Cd1 P2 Zn2 (space group P-42m) was studied in DFT (PBEsol), where its lattice constant a equals 5.751 Å, its lattice constant c equals 5.877 Å, its density equals 5.213 g/cm³, its mean distance to the nearest neighbour equals 2.477 Å, its shortest distance from Cd to its first shell of neighbours equals 2.607 Å and its longest distance from Cd to its first shell of neighbours equals 2.938 Å.
Ag5 Cl2 P1 S4 (space group Amm2) was studied in DFT (PBEsol), where its lattice constant a equals 7.306 Å, its lattice constant b equals 11.11 Å, its lattice constant c equals 6.069 Å, its density equals 5.189 g/cm³, its mean distance to the nearest neighbour equals 2.321 Å and its shortest distance from P to its first shell of neighbours equals 2.076 Å. Measurements on it find a = 7.409, b = 11.143, c = 6.258 Å (diffraction, on the paper's own axes).
Mo1 O2 Se1 (space group P4/mmm) (15 GPa) was studied in DFT (PBE), where its lattice constant a equals 3.694 Å, its lattice constant c equals 4.893 Å, its density equals 5.147 g/cm³, its mean distance to the nearest neighbour equals 1.997 Å, its shortest distance from Se to its first shell of neighbours equals 2.447 Å and its longest distance from Se to its first shell of neighbours equals 2.447 Å.
Cu2 Mn1 O5 Si1 (space group P4/nmm) was studied in PBE+U, where its lattice constant a equals 6.867 Å and its lattice constant c equals 4.188 Å.
Within DFT (PBEsol), C1 In2 S1 (space group R3m) (-2% (0001) biaxial strain) is found to have a lattice constant a of 3.719 Å, a lattice constant c of 20.04 Å, a density of 5.681 g/cm³, a mean distance to the nearest neighbour of 2.252 Å, a shortest distance from C to its first shell of neighbours of 2.144 Å and a longest distance from C to its first shell of neighbours of 2.193 Å.
TiNiSi4 (space group Amm2) was studied in r2SCAN meta-GGA, where its lattice constant a equals 3.583 Å, its lattice constant b equals 3.534 Å, its lattice constant c equals 12.55 Å, its density equals 4.576 g/cm³ and its mean distance to the nearest neighbour equals 2.441 Å.
chalcopyrite BeSiN2 (space group I-42d) (uniaxial strain ε = -0.8% along [001]) was studied in DFT (PBEsol), where its lattice constant a equals 4.061 Å, its lattice constant c equals 8.065 Å, its density equals 3.251 g/cm³, its mean distance to the nearest neighbour equals 1.750 Å, its shortest distance from Be to its first shell of neighbours equals 1.763 Å and its longest distance from Be to its first shell of neighbours equals 1.763 Å. As measured, unstrained BeSiN2 (wurtzite, P63mc) has a density of 3.24 g/cm³ (X-ray density).
Cu1 Li1 O2 (space group C2/m) (10 GPa) was studied in DFT (PBEsol), where its lattice constant a equals 5.411 Å, its lattice constant b equals 2.680 Å, its lattice constant c equals 5.316 Å, its density equals 5.075 g/cm³ and its mean distance to the nearest neighbour equals 1.869 Å.
Within DFT (PBEsol), HfTaTiVSi8 (space group Cm) (-1% uniaxial strain along [010]) is found to have a lattice constant a of 15.38 Å, a lattice constant b of 3.510 Å, a lattice constant c of 7.177 Å, a density of 6.613 g/cm³, a mean distance to the nearest neighbour of 2.484 Å and a shortest distance from Si to its first shell of neighbours of 2.345 Å.
cubic PbTiO3 (5 GPa) was studied in DFT (PBEsol), where its lattice constant a equals 3.886 Å, its density equals 8.576 g/cm³, its mean distance to the nearest neighbour equals 2.104 Å, its shortest distance from O to its first shell of neighbours equals 1.943 Å, its longest distance from O to its first shell of neighbours equals 1.943 Å and its change in volume equals -2.436 %. In the lab, PbTiO3 (cubic, Pm-3m) at ambient pressure shows a = 3.97 Å. In the lab, PbTiO3 (macedonite, tetragonal, P4mm) at ambient pressure shows a density of 7.82 g/cm³ (natural mineral).
Within r2SCAN meta-GGA, ordered W0.25Mo0.75N (space group P63mc) (5 GPa) is found to have a lattice constant a of 5.696 Å, a lattice constant c of 5.650 Å, a density of 11.04 g/cm³, a mean distance to the nearest neighbour of 2.135 Å, a shortest distance from Mo to its first shell of neighbours of 2.160 Å and a longest distance from Mo to its first shell of neighbours of 2.203 Å.
ordered In0.75Al0.25N (space group Pm) (uniaxial strain ε = -2% along [100]) was studied in r2SCAN meta-GGA, where its lattice constant a equals 5.446 Å, its lattice constant b equals 3.436 Å, its lattice constant c equals 6.007 Å, its density equals 6.315 g/cm³, its mean distance to the nearest neighbour equals 2.016 Å and its shortest distance from In to its first shell of neighbours equals 2.114 Å.